Computed values

RPBE gives the Cu(Ni) defect in Pt₂PdNiSi₄ [Pm] (substituted fraction x = 1/4) (remark: doubtful: it includes the strain energy of another functional's geometry) a ΔE_sub of 1.16 eV.
DFT-PBE gives VNiSi [P-62m] (remark: not the ground state) an a-axis lattice constant of 5.969 Å and a lattice constant c of 3.590 Å.
DFT-PBE gives MgHgF₄ [Cmmm] (-0.8% (100) epitaxial strain, {110} in tetragonal indexing) a theoretical maximum bandgap in the neighbourhood of the Fermi energy of 2.136 eV and a theoretical E_LUMO − E_HOMO of 2.136 eV.
DFT-r2SCAN predicts that the (10-10) face of NbTa₂O₆ [P-3m1] (film thickness 12.6 Å) has a vacuum work function of 4.13 eV.
PBE+D3(BJ) predicts that a (001) film of LiBr (t ≈ 14 Å, outermost Li atoms replaced with Cu) has a theoretical E_gap of 0.81 eV.
optB88-vdW gives CuAu-type NaBi a volume of 29.8 Å3/atom.
DFT-PBE gives the Te(P) defect in GaP [P3m1] (substituted fraction x = 1/18) an a-axis lattice constant of 3.934 Å, a lattice constant c of 6.398 Å, an average of the 4 shortest interatomic distances from the doping site of 2.691 Å and a change in average atomic volume of 2.775 %.
DFT (LDA) predicts that MoWSi₄ [Cmmm] (remark: doubtful) has a DOS near EF (about ±0.2 eV) of 0.087 states/eV per atom.
PBE+D3(BJ) gives a sheet of In₂TeSe [R3m] (2 layers thick) a cleavage energy Ecl of 0.32 J m-2.
DFT-PBEsol gives Mn₃Ir [P6₃/mmc] a DOS near EF (about ±0.2 eV) of 1.065 states/eV per atom.
DFT-PBE gives ZnTe [F-43m] a volume of 29.8 Å3/atom. In experiments on ZnTe (F-43m), the volume is 28.08 Å³/atom (diffraction).
AM05 gives the Si(Ga) defect in In₂GaAlN₄ [I-4] (substituted fraction x = 1/4) a theoretical maximum bandgap in the neighbourhood of the Fermi energy of 1.072 eV and a theoretical E_LUMO − E_HOMO of 0.000 eV.
PBEsol+D3(BJ) predicts that a sheet of β-InSe [P63/mmc] (3 layers) has a VBM depth below vacuum of 5.54 eV.
r2SCAN+D3(BJ) predicts that a sheet of Ca₂CuO₂Br₂ [I4/mmm] (2 layers thick) has a cleavage energy Ecl of 0.33 J m-2.
SevenNet-0+D3(BJ) (machine-learned potential) gives Sb₄SSe₃Te₂ [Cm] a formation energy from the elements of -0.26 eV per atom.
DFT-PBE gives the (010) face of TiRuO₄ [Cmmm] (film thickness 13.3 Å) a vacuum work function of 5.86 eV.